DFT results

| formula | space group | case | method | remark | result | experimental value |
|---|---|---|---|---|---|---|
| CdHgS4Sn2 | P3m1, trigonal | - | PBEsol | - | density of states within about 0.2 eV of the Fermi level 0.197 states/eV per atom | - |
| CoMn2Ni | Pmmm, orthorhombic | - | PW91 | not the ground state | density of states within about 0.2 eV of the Fermi level 1.284 states/eV per atom; spin polarisation near the Fermi level 46.44 %; largest spin moment on one atom 1.204 μB | - |
| C2N3Ti5 | R-3m, rhombohedral | -3% isotropic strain within the (0001) plane | LDA (VWN) | - | density of states within about 0.2 eV of the Fermi level 0.314 states/eV per atom | - |
| AlCu | P4/mmm, tetragonal | +0.75% isotropic strain within the (001) plane | r2SCAN | - | density of states within about 0.2 eV of the Fermi level 0.287 states/eV per atom; mean Fermi velocity 9.141 10⁵ m/s; energy relative to the unstrained cell 0.994 meV/atom; mean in-plane stress, positive in tension 1.106 GPa | - |
| ordered Hf1.5Ti1.5C2 | P3m1, trigonal | pressurized to 4 GPa | r2SCAN | - | density of states within about 0.2 eV of the Fermi level 0.368 states/eV per atom | - |
| AgAu2In2 | P3m1, trigonal | (0001) in-plane biaxial strain of +4.5%, no out-of-plane cell relaxation | r²SCAN+D3(BJ) | doubtful | density of states within about 0.2 eV of the Fermi level 0.343 states/eV per atom | - |
| KNaTa2S6 | P4/mmm | - | PBE | doubtful | density of states within about 0.2 eV of the Fermi level 0.306 states/eV per atom | - |
| CrSe (chromium(II) selenide) | Fm-3m, cubic | pressurized to 3 GPa | PBE | - | density of states within about 0.2 eV of the Fermi level 0.498 states/eV per atom; mean Fermi velocity 6.574 10⁵ m/s; spin polarisation near the Fermi level 58.12 %; largest spin moment on one atom 3.546 μB | CrSe (P63/mmc) at ambient pressure: ordered moment = 2.9 μB (powder, for Cr, in the basal plane, neutron diffraction) |
| cubic perovskite cadmium titanate | - | at the lattice parameters of EuTiO3 | LDA (VWN) | doubtful | density of states within about 0.2 eV of the Fermi level 0.037 states/eV per atom | - |
| GeHfSiTi | Pm, monoclinic | - | PBE | - | density of states within about 0.2 eV of the Fermi level 0.333 states/eV per atom | - |
| CuInO2 | P3m1 | on the lattice of CuGaO2 | RPBE | - | density of states within about 0.2 eV of the Fermi level 0.435 states/eV per atom; mean Fermi velocity 2.132 10⁵ m/s | - |
| Mn2Ni5Pt | P4/mmm, tetragonal | - | r2SCAN | - | density of states within about 0.2 eV of the Fermi level 0.495 states/eV per atom; spin polarisation near the Fermi level -25.00 %; largest spin moment on one atom 3.716 μB | - |